Formula; Space group; Case; Theory; Remark; Result; experimental value
wurtzite AlP; P63mc; (11-20) surface, 3.9 Å film; DFT-r2SCAN; doubtful: it includes the strain energy of another functional's geometry; surface energy γ 0.79 J/m^2; -
CsCNO (100) surface; Pnma; 7.8 Å thick film; MACE-MPA-0 (machine-learned potential); -; surface energy γ 0.18 J/m^2; -
Sn3ZrO8; Immm; neutral oxygen vacancy (site 3 of 3), cell size N_atoms = 24; DFT-r2SCAN; -; "mean outward displacement of first-shell atoms from the defect site -0.039 angstrom; maximum displacement of a host atom from its unrelaxed position 0.339 angstrom"; -
PbTaSe2 (11-20) surface; P-6m2; 5.1 Å thick film; DFT (LDA); -; "average nearest-neighbor distance 2.619 angstrom; distance between the top and bottom atomic planes of the slab 3.758 angstrom; closest atom–atom distance 2.468 angstrom"; -
ZnMg4O5 (010) surface; Immm; 8.4 Å thick film; DFT-r2SCAN; -; surface energy γ 1.04 J/m^2; -
Ni2BaAsP (100) surface; I4mm; 5.9 Å thick film; SevenNet-l3i5 (machine-learned potential); -; surface energy γ 0.81 J/m^2; -
InGaAlAs3; Imm2; (010) surface, 4.2 Å film; HSE06@PBE; -; computed bandgap energy 2.01 eV; -
ScSbSTe2; Cm; 2D sheet, 1-layer; PBE+D3(BJ); doubtful; conduction band minimum below the vacuum level 4.69 eV; -
AlGaN2; P3m1; -; DFT-PBEsol; -; "computed largest energy gap near the Fermi level 2.874 eV; computed gap between the highest occupied and lowest unoccupied levels 2.874 eV"; -
MgZnSe2; R3m; neutral Se vacancy (next to 3 Mg and 1 Zn), 28-atom cell, from the pure elements; PET-OMat-S (machine-learned potential); -; defect formation energy 3.63 eV; -
SnGe4C; P3m1; antimony at the tin position, 1 out of 4; DFT-r2SCAN; -; average DOS within approximately ±0.4 eV of the Fermi level 0.178 states/eV per atom; -
rock-salt AgCl; Fm-3m; -; RPBE; -; computed minimum direct band gap 3.065 eV; smallest direct gap 5.1 eV (roughly, at an unstated temperature, from the absorption edge)
Pt2SSe3; P3m1; chlorine at the sulfur position, 1 out of 4; r2SCAN+rVV10; -; average DOS within approximately ±0.4 eV of the Fermi level 0.262 states/eV per atom; -
ScLiS2; P3m1; nitrogen at the sulfur position (site 6 of 6), 1 out of 18; DFT-PBE; doubtful: the moment doesn't fit the electron count, so bands are partly filled on this k-mesh; "total magnetic moment per cell 0.751 μB; largest atomic spin magnetic moment 0.131 μB"; -
AlGa2In2Sb5; C2; -; DFT-r2SCAN; -; "a 6.300 angstrom; unit-cell parameter b 31.68 angstrom; c-axis length 4.453 angstrom"; -
Cd2TeSe; P-4m2; -; DFT-PBE; -; Debye temperature (elastic) 166.3 K; -